1. triclinic Li2H6SeSO10 (#1), under biaxial strain of +1.6% in the (010) plane, other dimensions fixed: LDA theoretical band gap 3.92 eV
2. SnHfO3 (Pm-3m), at 3 GPa: PBE0@PBE theoretical band gap 3.37 eV
3. orthorhombic CuLaRbO3 (#44): PBEsol theoretical band gap 0.00 eV
4. trigonal YLaO3 (#156): GW (G0W0@PBE) theoretical band gap 5.87 eV
5. B20 FeSi, uniaxial strain ε = -3% along [001]: GW (G0W0@PBE) (remark: doubtful: the step to a band edge, which was taken from another method's bands, may not hold here) theoretical band gap 0.15 eV [experiment: unstrained FeSi (P213): band gap = 0.04 eV (approximate value, correlation-induced gap)]
6. chalcopyrite BeSiN2: GW (G0W0@PBE) theoretical band gap 5.05 eV
7. CaLa2SnO6 (R-3), at 3 GPa: PBE0@PBE theoretical band gap 6.98 eV
8. Fe2Co5Pd3 (P3m1): PBEsol theoretical band gap 0.00 eV
9. orthorhombic Cu2CsBr3 (#63): HSEsol theoretical band gap 3.25 eV [experiment: optical gap = 3.89 eV (powder, photoluminescence excitation peak at room temperature)]
10. rhombohedral MoReAg2O6 (#148): PBEsol+U theoretical band gap 0.00 eV
11. trigonal ordered In0.5Al0.5N (#156), under biaxial strain of +1% in the (0001) plane, other dimensions fixed: GW (G0W0@PBEsol) theoretical band gap 1.89 eV [experiment: In0.5Al0.5N (alloy, wurtzite, P63mc): optical gap = 2.56 eV (film, sputtered on sapphire, degenerate n-type 10^20-10^21 cm-3, Burstein-Moss shifted)]
12. orthorhombic ordered Zr0.5Ti0.5O2 (#65), (001)-plane biaxial strain: -1%: HSE06 theoretical band gap 3.62 eV [experiment: unstrained Zr0.5Ti0.5O2 (alloy, Pbcn): band gap = 3.65 eV (diffuse reflectance at room temperature)]
13. GeSi5N8 (R-3m): HSE06@PBE theoretical band gap 3.75 eV
14. orthorhombic PtW (#65), lattice parameters set to WAg values: PBEsol theoretical band gap 0.00 eV
15. Ga5AlN4As2 (P3m1): HSE03 theoretical band gap 0.00 eV
16. tetragonal Zr2NbO6 (#139), (110)-plane biaxial strain: +3.6%: PBE theoretical band gap 0.00 eV